When PbZrCaSrO₆ in R3 (+1.6% uniaxial deformation along [11̄00]) is calculated with GW (G0W0@PBEsol), the computed minimum direct band gap is 3.642 eV. We ran DSH on Li3TaO4 in I-42m (on the lattice of Li3VO4) and found that its computed minimum direct band gap is 9.570 eV. Experimentally, unstrained Li3TaO4 (alloy, Fm-3m) has a smallest direct gap of 4.95 eV (diffuse reflectance). When CsBiSTe in R3m is calculated with PBEsol, the computed minimum direct band gap is 1.369 eV. We ran HISS on Sn₃Ti₂S₁₀ in P3̄m1 and found that its computed minimum direct band gap is 1.894 eV. When scheelite-type hafnium germanate is calculated with AM05, the computed minimum direct band gap is 4.423 eV. When BiZnCl in Cmcm is calculated with HSE06+D3(BJ), the computed minimum direct band gap is 0.705 eV, the arithmetic mean of the Voigt and Reuss shear moduli is 16.28 GPa, the polycrystalline Young's modulus (Hill) is 42.03 GPa and the VRH Poisson's ratio is 0.291. We ran DD-r2SCANH on TeAsBr in P6₃mc (in the TeAsCl lattice) and found that its computed minimum direct band gap is 1.326 eV. We ran r2SCAN+D3(BJ) on MoW₂S₆ in Cm ((001) plane strained biaxially by +2.4%, remaining dimensions unchanged) and found that its computed minimum direct band gap is 1.489 eV.